DFT results

In the lab, Ni2TlSe2 (I4/mmm) shows a volume of 20.04 Å³/atom (diffraction). When Ni2TlSe2 [I4/mmm] is calculated with DFT (PBE), the average volume per atom is 21.0 A^3/atom.